Simulation summary

DFT (PBEsol) gives face-centered cubic platinum an atomic volume of 15.0 Å³/atom. Measurements on it find a volume of 15.08 Å³/atom (diffraction).
HSE06 hybrid DFT predicts that InFeB2O6 (R-3) (uniaxially strained by +2% along [11-20]) (remark: not the ground state) has an atomic volume of 9.8 Å³/atom.
r2SCAN meta-GGA gives ilmenite-type calcium tin oxide (uniaxially strained by -3% along [11-20]) a computed Eg (direct) of 4.093 eV.
HSE06 hybrid DFT gives CrAlH6 (R-3) a magnetic moment per atom of 0.38 μB per atom.
DD-RSH-CAM gives GaAl2P3 (P3m1) (-1.2% biaxial strain in the (0001) plane) a computed Eg (direct) of 3.286 eV.
optB88-vdW predicts that Au3In (I4/mmm) has an atomic volume of 19.0 Å³/atom. When Au3In (Pmmn) is measured, the volume is 17.98 Å³/atom (diffraction).
r2SCAN meta-GGA gives Rb2SBr6 (Fm-3m) an atomic volume of 32.0 Å³/atom.
r2SCAN meta-GGA predicts that ZrRhPdAl (I-4m2) has a formation energy from the elements of -0.90 eV atom⁻¹.